Computed values

crystal & space group & system & theory & average volume per atom [Å³ per atom] & experimental value \\
\hline
α-PbF2 & Pnma & - & r²SCAN & 16.0 & volume 15.91 Å³/atom (diffraction) \\
Ta$_{11}$Cr & Cmmm & -0.8% (100) biaxial strain & GGA-PBEsol & 17.1 & - \\
TlTaF$_{8}$ & Amm2 & - & r²SCAN & 13.4 & - \\
C$_{4}$H$_{6}$Cl$_{10}$Ge$_{4}$ & P$\bar{1}$ & uniaxially strained by +1% along [010] & MACE-MPA-0+D3(BJ) (machine-learned potential) & 20.8 & - \\
LiNbCoAl & F$\bar{4}$3m & - & r²SCAN & 12.9 & - \\
Hf$_{4}$GaS$_{8}$ & F$\bar{4}$3m & - & HSE & 21.8 & - \\
TiTaFeCo & F$\bar{4}$3m & -3% (001) biaxial strain & MACE-MPA-0 (machine-learned potential) & 13.5 & - \\
CaTiGeO$_{5}$ & C2/c & - & HSE & 12.1 & - \\
InBiTa$_{2}$O$_{8}$ & I$\bar{4}$ & - & GGA-PBEsol & 12.3 & - \\
SrAu$_{2}$SiS$_{4}$ & I222 & - & r²SCAN & 23.8 & - \\
Ta$_{3}$Fe & Pm$\bar{3}$n & - & r²SCAN & 16.1 & - \\
C$_{6}$H$_{11}$Cl$_{3}$O$_{2}$ & P2$_{1}$/c & 1 GPa & optPBE-vdW & 9.7 & C6H11Cl3O2 (P21/c) at ambient pressure: volume 11.32 Å³/atom (223 K, diffraction) \\